First-principles data

At the HSE level, IrF₃ in R-3c shows a volume per atom of 12.4 Å^3/atom. In experiments on it, the volume is 12.13 Å³/atom (diffraction).

At the DFT-LDA level, a neutral selenium-on-tin antisite defect in YSnSe₂O in P4/nmm (30-atom cell, from the pure elements) (remark: doubtful: it includes the strain energy of another functional's geometry) shows an E_f of 1.29 eV.

At the r²SCAN level, the Sc₄AsSe₄ (110) surface in I4/m (6.0 Å film) shows a density of states N(E) averaged over approximately EF ± 0.2 eV of 0.664 states/eV per atom.

At the r²SCAN level, CdZn₆O₇ in Imm2 shows an a-axis length of 3.257 Å, a cell length b of 23.03 Å and a cell parameter along the c axis of 4.603 Å.

At the M06-2X level, In6N5As in Cm (remark: doubtful) shows a calculated largest Eg near the Fermi energy of 2.435 eV and a calculated HOMO-LUMO gap of 2.435 eV.

At the SCAN level, Cu3AgTiTe4 in I222 (remark: doubtful: it includes the strain energy of another functional's geometry) shows an E_mix (ref. Cu₄TiTe₄ and Ag₄TiTe₄, both I-42m) of 6.139 meV/atom.

According to GGA-PBEsol, the ordered InP₀.₆As₀.₄ (11-20) surface in R-3m (5.8 Å film) has a γ_surf of 0.68 J m⁻².

According to r²SCAN, potassium incorporated on the barium sublattice (10-fold site) in BaIrO₃ in C2/c (1 in 6) has a substitution energy of 3.17 eV.